compound	space group	system	functional	remark	result	expt.
lithium metaantimonate	#167	-	r2SCANh	-	calculated band gap 3.72 eV	-
Y$_{2}$FeCo$_{3}$	#166	-	N12	-	heat of formation -0.17 eV per atom	-
Ti$_{2}$PtAl$_{3}$	#65	+3% shear strain between [100] and [010]	DFT-r2SCAN	-	average nearest-neighbour interatomic distance 2.704 angstrom; d$_{min}$(Pt–first shell) 2.686 angstrom; largest Pt–ligand distance in the first coordination shell 2.830 angstrom	-
FeSeO	P21/c	-	DFT-HSE06	-	calculated direct band gap 3.017 eV	-
Ni4Sn3Sb	C2/m	-	DFT-r2SCAN	-	mean density of states in a window of roughly ±0.4 eV centred on E$_{F}$ 0.454 states/eV per atom; ΔE relative to the Pmm2 configuration 1.007 meV atom⁻¹	-
copper(II) niobate	#12	-	DFT-r2SCAN	not the ground state	cell volume per atom 12.1 Å³ per atom	CuNb2O6 (Pbcn): volume 11.26 Å³/atom (diffraction)
C$_{16}$H$_{11}$N$_{3}$	#2	at 4 GPa	HSE06+D3	-	cell volume per atom 8.1 Å³ per atom	C16H11N3 (P-1) at ambient pressure: volume 9.89 Å³/atom (293 K, diffraction)
zinc-blende GaSb	F-43m	-2.4% biaxial strain in the (001) plane, other dimensions held	DFT-PBEsol	-	calculated band gap 0.31 eV	unstrained GaSb (F-43m): band gap 0.67 eV